{"formula": "orthorhombic ordered Zn0.5Cd0.5I2", "sg": "P222_1, #17", "xc": "r²SCAN+D3(BJ)-ATM", "calculated band gap E_g [eV]": 3.14}
{"formula": "rhombohedral Zr3Mo2", "sg": "R-3m, #166", "xc": "r²SCAN+SOC", "mean density of states in a window of roughly ±0.2 eV centred on E_F [states/eV per atom]": 0.937}
{"formula": "tetragonal TaVGe", "sg": "P4/nmm, #129", "xc": "r²SCAN", "cell volume per atom [Å3/atom]": 15.2}
{"formula": "Mg2Pd3Sb", "sg": "P-3m1", "case": "+1.2% biaxial strain in the (0001) plane", "xc": "HSE", "calculated band gap E_g [eV]": 0.00}
{"formula": "rhombohedral ordered Zn0.25Hg0.75S0.5Te0.5", "sg": "R3m, #160", "case": "in the CdHg3S2Te2 lattice", "xc": "HSE", "calculated band gap E_g [eV]": 0.00}
{"formula": "trigonal Cs3Bi2Br9", "xc": "HSE", "calculated E_g (direct) [eV]": 3.318, "expt.": "optical gap 2.58 eV (layered vacancy-ordered triple perovskite, powder, 300 K, diffuse reflectance)"}
{"formula": "cubic Zr4C3N", "sg": "Pm-3m, #221", "xc": "MS2", "cell volume per atom [Å3/atom]": 12.7}
{"formula": "tetragonal Mn2OSe", "sg": "I-42d, #122", "case": "in the Cd2OSe lattice", "xc": "GGA-PBEsol", "min. optical phonon freq. at Γ (imag. as negative) [1/cm]": 84.18}
{"formula": "ScZrRu2", "sg": "Fm-3m", "xc": "PET-OMAD-S (machine-learned potential)", "G_Hill [GPa]": 69.30, "VRH Young's modulus [GPa]": 182.0, "C11 [GPa]": 304.1, "C12 [GPa]": 91.60, "C44 [GPa]": 51.72, "ν_VRH": 0.313}
{"formula": "tetragonal Hf3Pt2Au", "sg": "P4/mmm, #123", "xc": "WC", "mean density of states in a window of roughly ±0.2 eV centred on E_F [states/eV per atom]": 0.835}
{"formula": "AlB4N5", "sg": "R3m", "xc": "HSE", "electron effective mass m* [m₀]": 0.48}
{"formula": "orthorhombic TaNb4Mo", "sg": "Cmmm, #65", "case": "uniaxial strain ε = +1% along [100]", "xc": "HSE", "mean density of states in a window of roughly ±0.2 eV centred on E_F [states/eV per atom]": 0.936, "elastic strain energy [meV atom⁻¹]": 1.199, "uniaxial stress σ (positive in tension) [GPa]": 2.230}
{"formula": "tetragonal Hf2Au3Rh", "sg": "P4mm, #99", "xc": "MACE-MPA-0 (machine-learned potential)", "cell volume per atom [Å3/atom]": 18.1}
{"formula": "Ga4NP2Sb", "sg": "P3m1", "case": "+2% uniaxial strain along [1-100]", "xc": "HSE", "mean density of states in a window of roughly ±0.2 eV centred on E_F [states/eV per atom]": 0.067, "elastic strain energy [meV atom⁻¹]": 1.739, "uniaxial stress σ (positive in tension) [GPa]": 1.156}
{"formula": "tetragonal MgScV2N", "sg": "P4/mmm, #123", "xc": "HSE", "calculated band gap E_g [eV]": 0.00}
{"formula": "tetragonal Ga2AlAs3", "sg": "I-4m2, #119", "xc": "r²SCAN", "min. optical phonon freq. at Γ (imag. as negative) [1/cm]": 74.08, "κ_l,avg (300 K) [W/(m K)]": 36.47, "lattice thermal conductivity perpendicular to the c axis at 300 K [W/(m K)]": 39.61, "lattice thermal conductivity (κ_xx + κ_yy + κ_zz)/3 at 300 K with one isotope per element [W/(m K)]": 37.13}
{"formula": "monoclinic Ag2PbI4", "sg": "C2/m, #12", "xc": "r²SCAN", "electron effective mass m* [m₀]": 0.38}
{"formula": "orthorhombic K2MgBrClI2", "sg": "Immm, #71", "xc": "r²SCAN", "cell volume per atom [Å3/atom]": 33.9}
{"formula": "tetragonal ZrAu5Sb", "sg": "P4/mmm, #123", "xc": "AM05", "E_form [eV per atom]": -0.20}
{"formula": "TaCu3", "sg": "P4/mmm", "xc": "TM", "cell volume per atom [Å3/atom]": 13.3}
{"formula": "chalcostibite CuSbS2", "case": "uniaxial strain ε = +1% along [001]", "xc": "r²SCAN", "maximum distance from Sb to its first-shell neighbors [Å]": 2.583, "strain averaged over the two transverse directions [%]": -0.207}
{"formula": "cubic LiCo2Si", "sg": "Fm-3m, #225", "case": "in the MnCo2Si lattice", "xc": "SCAN", "mean density of states in a window of roughly ±0.2 eV centred on E_F [states/eV per atom]": 0.395, "average band velocity magnitude at E_F [10⁵ m/s]": 5.450, "maximum local spin moment [μ_B]": 0.011}
{"formula": "trigonal MgLaPt2Zn2", "sg": "P-3m1, #164", "xc": "r²SCAN", "mean density of states in a window of roughly ±0.2 eV centred on E_F [states/eV per atom]": 0.346}
{"formula": "trigonal Li2SnF6", "sg": "P-31m, #162", "xc": "r²SCAN+D3(BJ)-ATM", "min. optical phonon freq. at Γ (imag. as negative) [1/cm]": 176.8, "average high-frequency dielectric constant": 2.178, "directionally averaged long-wavelength refractive index": 1.476, "Δn (n_e − n_o)": 0.002}